Simulation summary

BEEF-vdW run on Cr-Pb compound Cr5Pb (Cmmm), on the lattice of V5Pb (remark: doubtful) finished: calculated band gap = 0.00 eV
evGW0@r²SCAN run on KCaI2Br (P1), +3% biaxial strain in the (001) plane, other dimensions held finished: calculated band gap = 6.46 eV
r²SCAN+rVV10 run on BiSnSbTe4 (R3m) finished: calculated band gap = 0.52 eV
HSE run on Pb4Zn2S3Se3 (C2/m) finished: calculated band gap = 0.41 eV
GGA-PBEsol run on Zr2N2S (I4/mmm) finished: calculated band gap = 1.03 eV [expt.: Zr2N2S (P63/mmc): optical gap = 2.9 eV (film, nanostructure, 99 nm, ellipsometry)]
HSE run on Zr3S5Se (R3) finished: calculated band gap = 1.56 eV
HSE run on ordered Mg0.75Hg0.25S (P-43m), at 2 GPa finished: calculated band gap = 3.10 eV
evGW@r²SCAN run on ScInSe2 (P63/mmc), -2% biaxial strain in the (0001) plane finished: calculated band gap = 0.54 eV